DFT results

r2SCAN run on calcite-type AlBO3 finished: calculated band gap = 6.91 eV
PBE run on As2 O7 Th1 (space group C2/c) finished: calculated band gap = 4.09 eV
r2SCAN run on Re2 Si2 Th1 (space group I4/mmm) finished: calculated band gap = 0.00 eV
r2SCAN run on La2 Pd3 Zn14 (space group R-3m) finished: calculated band gap = 0.00 eV
r2SCAN+U run on Al1 Fe2 Mo1 O6 (space group P1) finished: calculated band gap = 0.93 eV
PBE run on BaHCl (space group P4/nmm) finished: calculated band gap = 3.46 eV
evGW0 run on β-LiGaO2 finished: calculated band gap = 6.54 eV [measured: optical gap = 5.6 eV (at an unstated temperature, on a sample made by ion exchange)]
r2SCAN+rVV10 run on Ag1 F5 O1 V1 (space group Imm2) finished: calculated band gap = 0.82 eV